DFT results

Fe2GaN3 (Imm2), +2.4% equibiaxial strain in (100) | PBE | cell volume per atom 10.6 A^3/atom
Sn2SSe (Pmm2) | PBEsol | cell volume per atom 25.1 A^3/atom
Ag5CuSn2 (Pmm2), +2.4% [100] uniaxial strain | PBE | cell volume per atom 18.8 A^3/atom
cubic silicon nitride, -1.5% equibiaxial strain in (001) | PBEsol | cell volume per atom 8.1 A^3/atom [observed: unstrained Si3N4 (P63/m): volume = 10.39 Å³/atom (200 K, diffraction)]
MnFeNi6 (Cmmm), +3% equibiaxial strain in (001) | PBEsol | cell volume per atom 11.0 A^3/atom
LiPbAlP2 (Pmmm) | PET-OMAD-S (machine-learned potential) (remark: doubtful: it relaxed to a cell whose proportions differ from the given one's by over 8%) | cell volume per atom 23.6 A^3/atom
Mn2CuSi2 (Pmma) | PBE | cell volume per atom 12.7 A^3/atom
ruthenium diselenide (RuSe2) (Pa-3) | PBE+rVV10L | cell volume per atom 17.8 A^3/atom [observed: volume = 17.41 Å³/atom (diffraction)]
MgHg2CoO4 (Cm) | r²SCAN | cell volume per atom 14.1 A^3/atom
Bi2Si3O9 (P6_3/m) | MACE-MPA-0+D3(BJ) (machine-learned potential) | cell volume per atom 13.9 A^3/atom
Hg2AsBr (P3m1) | MACE-MPA-0 (machine-learned potential) | cell volume per atom 33.3 A^3/atom
KI (Pm-3m), +1.6% biaxial strain in the (110) plane | PET-OMAD-S+D3(BJ) (machine-learned potential) | cell volume per atom 35.4 A^3/atom [observed: unstrained KI (Fm-3m): volume = 43.78 Å³/atom (diffraction)]
Be3InPBi2 (P-6m2) | PBE | cell volume per atom 22.2 A^3/atom
PbSrTi2O6 (P4mm), -3% [110] uniaxial strain | PET-OMAD-S+D3(BJ) (machine-learned potential) (remark: doubtful: it relaxed to a cell whose proportions differ from the given one's by over 8%) | cell volume per atom 11.6 A^3/atom
MgZn2O3 (Cmc21), -1.6% uniaxial strain along [010] | PET-OMat-S (machine-learned potential) | cell volume per atom 12.3 A^3/atom
Fe2PdPt (P3m1) | PBEsol | cell volume per atom 13.4 A^3/atom
GaAlSb2 (P-4m2) | r²SCAN | cell volume per atom 29.2 A^3/atom
CsVBr3 (P63/mmc), -1.5% biaxial strain in the (0001) plane | PET-OMat-S+D3(BJ) (machine-learned potential) | cell volume per atom 30.8 A^3/atom [observed: unstrained CsVBr3 (P63/mmc): volume = 31.36 Å³/atom (diffraction)]
Sn6C5Ge (P3m1) | rVV10 | cell volume per atom 18.6 A^3/atom
ordered Hf0.75Zr0.25O2 (Cmmm), at p = 7.5 GPa | PBE | cell volume per atom 10.6 A^3/atom
ordered AlAs0.5Sb0.5 (P-4m2) | LDA | cell volume per atom 25.2 A^3/atom
IrCu3 (Cmmm), at p = 12 GPa | PET-MAD-S 1.6 (machine-learned potential) | cell volume per atom 11.9 A^3/atom
InGaNAs (P3m1), +0.5% equibiaxial strain in (11-20) | PBEsol | cell volume per atom 18.9 A^3/atom
ordered Si0.5Ge0.5 (P6_3mc) | Tersoff (force field) | cell volume per atom 21.3 A^3/atom